Computed values

Crystal  Symmetry  Method  Result  observed
MgCr2Ge4O12  C2  r2SCAN+U shifted to the HSE06 gap  n(0) 1.82; high-frequency relative permittivity 3.31; index of refraction at 589 nm 1.85; long-wavelength Δn 0.018; refractive-index anisotropy at 589 nm 0.020; Vd 42  -
Br6PuTh  R-3, No. 148  r2SCAN+rVV10 shifted to the HSE06 gap  n(0) 2.24; high-frequency relative permittivity 5.00; index of refraction at 589 nm 1.80; long-wavelength Δn 0.079; refractive-index anisotropy at 589 nm 0.206; E_onset (direct absorption, α = 1/μm) 1.30 eV  -
Na4CdSi2Se6  C2  r2SCAN shifted to the HSE06 gap  n(0) 2.28; high-frequency relative permittivity 5.19; index of refraction at 589 nm 2.40; long-wavelength Δn 0.124; refractive-index anisotropy at 589 nm 0.146; Vd 14  -
KGdCdTe3  Cmcm  r2SCAN+rVV10 shifted to the HSE06 gap  n(0) 2.59; high-frequency relative permittivity 6.70; index of refraction at 589 nm 2.90; long-wavelength Δn 0.115; refractive-index anisotropy at 589 nm 0.218; E_onset (direct absorption, α = 1/μm) 2.45 eV  -
Ra2YOsO6  Fm-3m  r2SCAN shifted to the HSE06 gap  n(0) 2.22; high-frequency relative permittivity 4.94; index of refraction at 589 nm 2.38; E_onset (direct absorption, α = 1/μm) 2.73 eV; calculated absorption threshold measured from the band-gap energy 0.77 eV; E_onset (direct absorption, α = 10/μm) 2.83 eV  -
KBi  P21/c  r2SCAN+rVV10 shifted to the HSE06 gap  n(0) 3.29; high-frequency relative permittivity 10.8; index of refraction at 589 nm 3.46; long-wavelength Δn 0.491; refractive-index anisotropy at 589 nm 0.966; E_onset (direct absorption, α = 1/μm) 0.89 eV  -
AuLiPbSe2  P2/c, No. 13  r2SCAN+rVV10 shifted to the HSE06 gap  n(0) 3.02; high-frequency relative permittivity 9.14; index of refraction at 589 nm 3.49; long-wavelength Δn 0.242; refractive-index anisotropy at 589 nm 0.371; E_onset (direct absorption, α = 1/μm) 2.12 eV  -
K2TlI3  Immm  r2SCAN shifted to the HSE06 gap + SOC  n(0) 1.96; high-frequency relative permittivity 3.84; index of refraction at 589 nm 2.06; long-wavelength Δn 0.050; refractive-index anisotropy at 589 nm 0.088; Vd 12  -
C12H24MnN10O10  P-1, No. 2  r2SCAN+rVV10 shifted to the HSE06 gap  n(0) 1.65; high-frequency relative permittivity 2.72; index of refraction at 589 nm 1.67; long-wavelength Δn 0.300; refractive-index anisotropy at 589 nm 0.325; Vd 40  -
Al12O19Pb  P63/mmc, No. 194  r2SCAN shifted to the HSE06 gap + SOC  n(0) 1.83; high-frequency relative permittivity 3.33; index of refraction at 589 nm 1.85; long-wavelength Δn 0.025; refractive-index anisotropy at 589 nm 0.030; Vd 43  -
C6H26N4O10S2  P-1  r2SCAN+rVV10 shifted to the HSE06 gap  n(0) 1.55; high-frequency relative permittivity 2.39; index of refraction at 589 nm 1.56; long-wavelength Δn 0.014; refractive-index anisotropy at 589 nm 0.014; Vd 84  -
Br3Gd2N  P-1, No. 2  r2SCAN+rVV10 shifted to the HSE06 gap  n(0) 2.07; high-frequency relative permittivity 4.27; index of refraction at 589 nm 2.13; long-wavelength Δn 0.046; refractive-index anisotropy at 589 nm 0.052; Vd 26  -
CdCl8SnSr2  P2/m, No. 10  r2SCAN+rVV10 shifted to the HSE06 gap  n(0) 1.82; high-frequency relative permittivity 3.30; index of refraction at 589 nm 1.86; long-wavelength Δn 0.069; refractive-index anisotropy at 589 nm 0.074; Vd 25  -
F6NO2P  Cmmm, No. 65  r2SCAN+rVV10 shifted to the HSE06 gap  n(0) 1.48; high-frequency relative permittivity 2.18; index of refraction at 589 nm 1.48; long-wavelength Δn 0.283; refractive-index anisotropy at 589 nm 0.297; Vd 69  -
RbScCr2O8  P-3m1  r2SCAN shifted to the HSE06 gap  n(0) 1.95; high-frequency relative permittivity 3.80; index of refraction at 589 nm 2.03; long-wavelength Δn 0.017; refractive-index anisotropy at 589 nm 0.009; Vd 15  -
BaS  P63/mmc  r2SCAN+rVV10 shifted to the HSE06 gap  n(0) 2.13; high-frequency relative permittivity 4.56; index of refraction at 589 nm 2.23; long-wavelength Δn 0.074; refractive-index anisotropy at 589 nm 0.115; Vd 14  BaS (Fm-3m): refractive index = 2.155 (at 589 nm); BaS (rock-salt, Fm-3m): electronic permittivity = 4.64
Ag3CsEr2Te5  Cmcm, No. 63  r2SCAN+rVV10 shifted to the HSE06 gap  n(0) 2.87; high-frequency relative permittivity 8.24; index of refraction at 589 nm 3.45; long-wavelength Δn 0.143; refractive-index anisotropy at 589 nm 0.210; E_onset (direct absorption, α = 1/μm) 2.12 eV  -
LuO9P3  Cc, No. 9  r2SCAN shifted to the HSE06 gap  n(0) 1.56; high-frequency relative permittivity 2.45; index of refraction at 589 nm 1.58; long-wavelength Δn 0.014; refractive-index anisotropy at 589 nm 0.014; Vd 79  -
Br5LiSnTl2  Cmc21, No. 36  r2SCAN+rVV10 shifted to the HSE06 gap  n(0) 2.20; high-frequency relative permittivity 4.85; index of refraction at 589 nm 2.33; long-wavelength Δn 0.058; refractive-index anisotropy at 589 nm 0.064; Vd 13  -
sulphohalite (ClFNa6O8S2)  -  r2SCAN shifted to the HSE06 gap  n(0) 1.49; high-frequency relative permittivity 2.22; index of refraction at 589 nm 1.50; Vd 76; E_onset (direct absorption, α = 1/μm) 8.10 eV; calculated absorption threshold measured from the band-gap energy 1.38 eV  refractive index = 1.455 (sulfohalite, at 589 nm)
Ag2S3SeSnSr  P1, No. 1  r2SCAN+rVV10 shifted to the HSE06 gap  n(0) 2.56; high-frequency relative permittivity 6.55; index of refraction at 589 nm 2.83; long-wavelength Δn 0.224; refractive-index anisotropy at 589 nm 0.359; E_onset (direct absorption, α = 1/μm) 2.25 eV  -
C9H4CoN2O4  P21/c, No. 14  r2SCAN+rVV10 shifted to the HSE06 gap  n(0) 1.81; high-frequency relative permittivity 3.28; index of refraction at 589 nm 1.85; long-wavelength Δn 0.306; refractive-index anisotropy at 589 nm 0.335; Vd 32  -
C15H13BrO3S  P21  r2SCAN+rVV10 shifted to the HSE06 gap  n(0) 1.94; high-frequency relative permittivity 3.75; index of refraction at 589 nm 2.15; long-wavelength Δn 0.298; refractive-index anisotropy at 589 nm 0.545; E_onset (direct absorption, α = 1/μm) 2.52 eV  -
Na2SnTe4Th  P2/m, No. 10  r2SCAN+rVV10 shifted to the HSE06 gap  n(0) 3.01; high-frequency relative permittivity 9.07; index of refraction at 589 nm 3.81; long-wavelength Δn 0.420; refractive-index anisotropy at 589 nm 1.143; E_onset (direct absorption, α = 1/μm) 1.95 eV  -